DFT results

Crystal, Symmetry, System, Method, Remark, Result, lab value
Cs2BaSrH6, P21/c, -, r2SCAN meta-GGA, -, formation energy -0.44 eV per atom, -
AgScV2O7, P21/c, "(100) surface, slab: large", the study of adsorption in HSE06+D4 (starting from r²SCAN's structures), -, adsorption energy of OH by HSE06+D4 1.82 eV, -
ruthenium monosilicide(011), Pnma, -, r2SCAN meta-GGA, -, work function 4.68 eV, -
Mn2MoN3, P63/mmc, -, HSE06 hybrid DFT, -, theoretical band gap 0.00 eV, -
Li3Mn4O8, P43212, -, r²SCAN+U, -, volume 9.6 Å³ per atom, -
CsIn3Br6(001), Pnnm, -, RPBE, "relaxed again into space group P2_1/c, with a volume 32% larger than its try's", adsorption energy of H by RPBE 1.08 eV, -
AlTi4Ge2AsO16, Pmma, -, r²SCAN+rVV10, -, density 4.94 g/cm³; energy above competing phases 15 meV/atom; cohesive energy 6.05 eV/atom, -
Ag7RhP8N16, P2, -, r²SCANh, -, formation energy -0.16 eV per atom, -
Li4La2BeSiO8(111), P-42m, -, r2SCAN meta-GGA, perhaps lowered by a distortion, surface energy 0.94 J/m², -
Y4C7, P21/c, -, "the study of doping limits (r²SCAN, against HSE06's band edges)", -, n-type doping limit below the conduction-band bottom -0.53 eV; p-type doping limit above the valence-band top 0.48 eV, -
CrB2O6, P21, -, r²SCAN+rVV10, -, density 2.90 g/cm³; energy above competing phases 91 meV/atom; cohesive energy 5.82 eV/atom, -
NaNiSi2O6, C2/c, -, r2SCAN meta-GGA, -, formation energy -2.36 eV per atom, -
C49 TiSi2, Cmcm, -, HSEsol, -, theoretical band gap 0.00 eV, "band gap = 0 eV (C49, metallic, no gap)"
ThMo6Se8, R-3, "V(Se)^0, Se-rich", r2SCAN meta-GGA, -, formation energy 3.14 eV, -
selenium(IV) oxide, I4/m, -, r2SCAN meta-GGA, -, electronic permittivity by r2SCAN 2.82, -
CsRb3InHf2ZrSbO12, P3m1, -, r2SCAN meta-GGA, -, binding energy of a hydrogen-like donor 46.3 meV; orbital radius of a hydrogen-like donor 9.9 Å; static permittivity that screens a point charge 15.2, -
Ba3Te2O9, R-3c, -, HSE06 hybrid DFT, -, volume 15.4 Å³ per atom, Ba3Te2O9 (P63/mmc): volume = 15.19 Å³/atom (diffraction)
CsCo20Ge6, P-3m1, -, r2SCAN meta-GGA, -, density 7.95 g/cm³; energy above competing phases 114 meV/atom; cohesive energy 4.34 eV/atom; states at Fermi level 0.62 per eV per atom, -
Sc2Nb5Ga3Al20, Cmmm, -, r2SCAN meta-GGA, -, net magnetic moment 0.00 μB per atom, -
ordered ScAs0.5P0.5, Fd-3m, -, r2SCAN meta-GGA, -, volume 19.6 Å³ per atom, -
In32GeBi30Te, Pmm2, -, r²SCAN+rVV10, -, shear modulus 14 GPa; Young's modulus 38 GPa, -
Pt3Si(110), C2/m, slab: large, r2SCAN meta-GGA, -, adsorption energy of H by r2SCAN -0.62 eV; adsorption energy of S by r2SCAN -1.43 eV; adsorption energy of H less that of S by r2SCAN 0.81 eV, -
Mg5PdCd4Si10P20, I-4, neutral Mg vacancy, r2SCAN meta-GGA, -, change of the net moment by a vacancy 0.00 μB, -
LaTiGe3, P63/mmc, -, r2SCAN meta-GGA, -, volume 20.4 Å³ per atom, -